Calculated properties

KRbGd2Se2S2 (space group Pm), 2 + 2 superlattice; HSE06 hybrid DFT (remark: doubtful: the k-points may have missed a band edge, or a crossing of bands); calculated energy gap 2.61 eV
Cl1 H2 I3 Lu1 Y1 (space group P3m1, #156), (2,2) superlattice; r²SCAN+D3(BJ); average electron effective mass 1.31 m_0
Cd1 Mg4 Ti2 Zn1 (space group P4/mmm, #123), (1,1) superlattice; PBEsol+DMFT (remark: not the ground state); maximum long-time d-shell magnetic moment in the paramagnetic phase 1.150 μB; largest equal-time local magnetic moment of any d shell 2.115 μB; quasiparticle mass enhancement factor m*/mb 1.935
Nb1 O8 Ta1 Y2 (space group P2/c, #13), (2,2) superlattice; GGA-PBEsol (remark: doubtful); harmonic mean of the directional hole effective masses 1.937 m_0
Co1 Ta1 Ti1 W1 (space group F-43m, #216); HSE06 hybrid DFT; calculated energy gap 0.00 eV
Al2SbAs (space group Cmmm), 3 + 3 superlattice; PBEsol+D3(BJ); formation energy from the elements -0.09 eV per atom
Ba1 Ni2 S6 Sr1 (space group P-6m2, #187), (1,1) superlattice; GGA-PBEsol (remark: doubtful: the average over energy may be far from the value at the Fermi level itself, and can even change the other way); D(E) averaged from about 0.4 eV below to about 0.4 eV above EF 0.542 states/eV per atom
2H delafossite CuGaO2; MGGAC; calculated energy gap 1.33 eV [lab value: CuGaO2 (phase not stated): optical gap = 3.6 eV (direct absorption edge, at F and L points)]
Al1 Ga1 S1 Se1, 2D sheet, two monolayers stacked with a 180° twist, selenium above sulfur; HSE06+D3; calculated energy gap 2.32 eV
TaTiMn4B2 (space group Amm2), 1 + 1 superlattice; MACE-MPA-0 (machine-learned potential); cell volume per atom 10.9 Å³/atom
As1 Ir1 La1 Ru1 Si1 (space group P4mm, #99), (1,1) superlattice; r2SCAN meta-GGA; cell volume per atom 18.2 Å³/atom
CdTiAlGa (space group Pmmm), 1 + 1 superlattice; r2SCAN meta-GGA; average bond length from Al to its 12 closest atoms 2.868 Å
Fe6AlGa (space group P4/mmm), 1 + 1 superlattice; GGA-PBEsol; magnetization M 1.46 μ_B/atom
As2 Mo1 (space group C2/m, #12); rev-vdW-DF2 (remark: doubtful: it includes the strain energy of another functional's geometry); formation energy from the elements -0.19 eV per atom
LaMn2 (space group Fd-3m); PBEsol+DMFT (remark: not the ground state); maximum long-time d-shell magnetic moment in the paramagnetic phase 2.384 μB; largest equal-time local magnetic moment of any d shell 2.955 μB
Cr6 Ge1 Sn1 (space group P-3m1, #164), (2,2) superlattice; PET-OMat-S (machine-learned potential); formation energy from the elements 0.18 eV per atom
Cu6 In1 Sn1 (space group P4/mmm, #123), (1,1) superlattice; vdW-DF3-opt1; formation energy from the elements 0.04 eV per atom
Cd1 Hg1 Te2 (space group P4/nmm, #129), (4,4) superlattice; HSE06 hybrid DFT; calculated energy gap 0.00 eV
Co1 Ir1 Mn2 Pt4 (space group P4/mmm, #123), (1,1) superlattice; PET-OMat-S (machine-learned potential); bulk modulus K 115 GPa
Ag2AlGaS4 (space group P3m1), 1 + 1 superlattice; DFT-LDA (remark: doubtful: it includes the strain energy of another functional's geometry); formation energy from the elements -0.66 eV per atom
WMoAsPBr2 (space group P3m1), 1 + 1 superlattice; SevenNet-0+D3(BJ) (machine-learned potential) (remark: doubtful: it relaxed to a cell whose proportions differ from the given one's by over 8%); elastic stiffness constant C44 4.04 GPa; largest normal-mode wavenumber at the simulation cell's Brillouin-zone center 468.2 cm^-1; Poisson's ratio (Voigt–Reuss–Hill average) 0.379
As1 Mg1 P1 Si1 (space group P-4, #81), (2,2) superlattice; GGA-PBEsol; formation energy from the elements -0.35 eV per atom
Ag1 Cu2 (space group Cmcm, #63); HSE06 hybrid DFT (remark: doubtful: it includes the strain energy of another functional's geometry); formation energy from the elements 0.09 eV per atom
Ge2 Mg2 Sr1 (space group I4/mmm, #139); vdW-DF-cx (remark: doubtful: it includes the strain energy of another functional's geometry); formation energy from the elements -0.54 eV per atom
O2 Sr1 (space group C2/c, #15); HSE06 hybrid DFT; calculated energy gap 5.06 eV
CaF2-type PtAl2; r2SCAN meta-GGA; formation energy from the elements -0.98 eV per atom [lab value: formation enthalpy = -252 kJ/mol (quoted from the de Boer and Pretorius compilations)]
TiGeO4 (space group Cmmm), 1 + 1 superlattice; SCAN; cell volume per atom 9.9 Å³/atom
anti-CdI2-type Ta2C; HSEsol; bulk modulus K 291 GPa
Cu3 Sn1 (space group I4/mmm, #139); HSE06 hybrid DFT; D(E) averaged from about 0.4 eV below to about 0.4 eV above EF 0.201 states/eV per atom
ScAgCuGa (space group F-43m); HSE06 hybrid DFT; bulk modulus K 101 GPa
Al3 La1 Ru1 (space group Pm-3m, #221); HSE06 hybrid DFT; D(E) averaged from about 0.4 eV below to about 0.4 eV above EF 0.211 states/eV per atom
Cd3 Mg1 Se4 (space group R3m, #160); GGA-PBEsol; average electron effective mass 0.08 m_0